DFT results

Si3C2Ge [C2221], (110) surface, 9.1 Å film
functional: DFT (PBE)
theoretical direct band gap: 0.724 eV

Sc2GaAl3N6 [C2/m], (100) surface, 13.6 Å film
functional: HSE03
theoretical direct band gap: 1.527 eV

Ga2AlP3, (010) film, about 12 Å thick ({110} on the underlying cubic axes), with Sb for the outermost P
functional: HSE06@PBE
theoretical direct band gap: 1.139 eV

2H-SnS2, 2D form, 5-layer
functional: vdW-DF-cx
theoretical direct band gap: 1.623 eV
lab value: bulk SnS2 (CdI2 type (C6), P-3m1): smallest direct gap = 2.88 eV (direct transition, optical absorption)

CdHgZnTe3 [Imm2], (100) surface, 6.7 Å film
functional: HSE06@PBE
theoretical direct band gap: 1.831 eV

1T-SnSe2 [P-3m1], sheet, 3 layers
functional: r2SCAN+rVV10
theoretical direct band gap: 1.192 eV
lab value: bulk SnSe2 (P-3m1): smallest direct gap = 1.62 eV (optical measurement)

SnPtS2Se2 [P2/m]
functional: LDA (VWN)
theoretical direct band gap: 1.000 eV

SnO2, (001)-oriented film, with a thickness of about 8 Å
functional: DFT (LDA)
theoretical direct band gap: 0.511 eV